Simulation summary

When monoclinic Be1 H3 P1 (space group C2, No. 5) is calculated with HSE06, the calculated smallest valence-to-conduction band separation at the same k-point is 4.75 eV and the calculated SOC-corrected band gap is 4.12 eV.
We ran HSE06 on orthorhombic La2 Pd1 Te3 (space group Pnma, No. 62) and found that its calculated smallest valence-to-conduction band separation at the same k-point is 0.67 eV, its calculated SOC-corrected band gap is 0.59 eV and its calculated direct band gap with SOC is 0.62 eV.
We ran HSE06 on monoclinic C6H12N2S4 (space group C2/m, No. 12) and found that its calculated smallest valence-to-conduction band separation at the same k-point is 3.55 eV and its calculated SOC-corrected band gap is 3.26 eV.
We ran HSE06 on monoclinic In1 P2 Rb1 Se7 (space group C2, No. 5) and found that its calculated smallest valence-to-conduction band separation at the same k-point is 2.16 eV and its calculated SOC-corrected band gap is 2.12 eV.
We ran HSE06 on Rb2US2Br2 (space group I4/mmm) and found that its calculated smallest valence-to-conduction band separation at the same k-point is 2.51 eV.
When NiPdPuO6 (space group P-31c) is calculated with HSE06, the calculated smallest valence-to-conduction band separation at the same k-point is 2.12 eV.
We ran HSE06 on SrCuCrSe3 (space group Cmcm) and found that its calculated smallest valence-to-conduction band separation at the same k-point is 0.66 eV.
When monoclinic Ba2 Bi1 Nb1 O6 (space group C2/m, No. 12) is calculated with HSE06, the calculated smallest valence-to-conduction band separation at the same k-point is 3.15 eV, the calculated SOC-corrected band gap is 2.66 eV and the calculated direct band gap with SOC is 2.72 eV. Experimentally, Ba2 Bi1 Nb1 O6 (double perovskite, R-3) has a smallest direct gap of 3.24 eV (film, UV-vis transmission and reflection) and a band gap of 2.8 eV (film, 300 K, UV-vis-NIR absorption).
When rhombohedral Cd1 Cs6 F8 (space group R-3, No. 148) is calculated with HSE06, the calculated smallest valence-to-conduction band separation at the same k-point is 6.87 eV and the calculated SOC-corrected band gap is 6.86 eV.
We ran HSE06 on triclinic Nd1 P1 Se4 (space group P-1, No. 2) (remark: 4f levels left out) and found that its calculated smallest valence-to-conduction band separation at the same k-point is 2.05 eV.
We ran GW (G₀W₀@HSE06) on NiCoTeO6 (space group P42nm) and found that its calculated smallest valence-to-conduction band separation at the same k-point is 1.03 eV, its calculated SOC-corrected band gap is 0.91 eV, its abs(E_VBM↑ − E_VBM↓) is 0.10 eV, its CBM splitting between the two spin channels is 0.72 eV, its renormalisation factor Z at the valence-band maximum is 0.67 and its quasiparticle residue at the bottom of the conduction band is 0.71.
When monoclinic Ag2 Na2 S4 Th1 (space group C2/m, No. 12) is calculated with r²SCAN, the calculated smallest valence-to-conduction band separation at the same k-point is 2.04 eV and the calculated SOC-corrected band gap is 2.03 eV.
We ran HSE06 on triclinic Co1 O24 P6 Ti3 V2 (space group P1, No. 1) and found that its calculated smallest valence-to-conduction band separation at the same k-point is 1.73 eV.
When cotunnite-type CaH2 (space group Pnma, No. 62) is calculated with GW (G₀W₀@r²SCAN), the calculated smallest valence-to-conduction band separation at the same k-point is 6.12 eV, the renormalisation factor Z at the valence-band maximum is 0.78 and the quasiparticle residue at the bottom of the conduction band is 0.81.
We ran HSE06 on monoclinic Bi2 O4 Zn1 (space group C2/m, No. 12) and found that its calculated smallest valence-to-conduction band separation at the same k-point is 3.39 eV, its calculated SOC-corrected band gap is 2.91 eV and its calculated direct band gap with SOC is 3.31 eV.
We ran HSE06 on rhombohedral Hf1 In3 Sc3 Se8 (space group R-3m, No. 166) and found that its calculated smallest valence-to-conduction band separation at the same k-point is 0.43 eV, its calculated SOC-corrected band gap is 0.39 eV and its calculated direct band gap with SOC is 0.40 eV.
We ran HSE06 on orthorhombic Ce1 Eu1 F6 (space group Amm2, No. 38) and found that its calculated smallest valence-to-conduction band separation at the same k-point is 0.21 eV.
We ran HSE06 on hexagonal Fr1 Gd1 O2 (space group P63/mmc, No. 194) and found that its calculated smallest valence-to-conduction band separation at the same k-point is 3.97 eV and its calculated SOC-corrected band gap is 3.93 eV.
We ran HSE06 on hexagonal ordered RbZnAs0.5P0.5 (space group P-6m2, No. 187) and found that its calculated smallest valence-to-conduction band separation at the same k-point is 1.18 eV and its calculated SOC-corrected band gap is 1.10 eV.
We ran HSE06 on orthorhombic Eu1 O4 P1 Rb1 (space group Pnma, No. 62) and found that its calculated smallest valence-to-conduction band separation at the same k-point is 3.58 eV.
When Cs2RbRhF6 (space group Fm-3m) is calculated with HSE06, the calculated smallest valence-to-conduction band separation at the same k-point is 4.69 eV, the calculated SOC-corrected band gap is 4.57 eV and the calculated direct band gap with SOC is 4.57 eV.
We ran HSE06 on tetragonal At1 O1 U1 (space group P4/nmm, No. 129) and found that its calculated smallest valence-to-conduction band separation at the same k-point is 1.65 eV.
When triclinic ordered Ba4.5Ca1.5La2Fe4O15 (space group P1, No. 1) is calculated with HSE06, the calculated smallest valence-to-conduction band separation at the same k-point is 3.94 eV.
We ran HSE06 on apatite-type Sr5V3O12Br and found that its calculated smallest valence-to-conduction band separation at the same k-point is 5.28 eV and its calculated SOC-corrected band gap is 5.23 eV.
When tetragonal Ag1 Bi1 O1 Se1 (space group P4/nmm, No. 129) is calculated with HSE06, the calculated smallest valence-to-conduction band separation at the same k-point is 1.36 eV, the calculated SOC-corrected band gap is 0.88 eV and the calculated direct band gap with SOC is 1.00 eV. Measurements on it find a band gap of 0.95 eV (powder, diffuse reflectance).
When AlW4Se8 (space group F-43m) is calculated with r²SCAN, the calculated smallest valence-to-conduction band separation at the same k-point is 0.49 eV and the calculated SOC-corrected band gap is 0.21 eV.
We ran HSE06 on orthorhombic Ca1 Ni1 S3 U1 (space group Cmcm, No. 63) and found that its calculated smallest valence-to-conduction band separation at the same k-point is 1.15 eV.
We ran r²SCAN+U+rVV10 on monoclinic Br6 Fe1 Hg1 Rb2 (space group C2/m, No. 12) and found that its calculated smallest valence-to-conduction band separation at the same k-point is 1.29 eV and its calculated SOC-corrected band gap is 1.27 eV.
We ran r²SCAN+U+rVV10 on monoclinic Cl2 I1 K1 Mn1 (space group P21/m, No. 11) and found that its calculated smallest valence-to-conduction band separation at the same k-point is 4.37 eV and its calculated SOC-corrected band gap is 4.18 eV.
We ran HSE06 on Rb2CeP2S7 (space group C2) and found that its calculated smallest valence-to-conduction band separation at the same k-point is 3.31 eV.
When Ba2HfTiO6 (space group P4mm) is calculated with HSE06, the calculated smallest valence-to-conduction band separation at the same k-point is 4.10 eV, the calculated SOC-corrected band gap is 4.05 eV and the calculated direct band gap with SOC is 4.09 eV. When BaHf0.5Ti0.5O3 (alloy, amorphous) is measured, the optical gap is 4.6 eV (film, spectroscopic ellipsometry).
We ran HSE06 on monoclinic Au2 Br11 Cs3 (space group P21/c, No. 14) and found that its calculated smallest valence-to-conduction band separation at the same k-point is 2.23 eV, its calculated SOC-corrected band gap is 2.10 eV and its calculated direct band gap with SOC is 2.18 eV.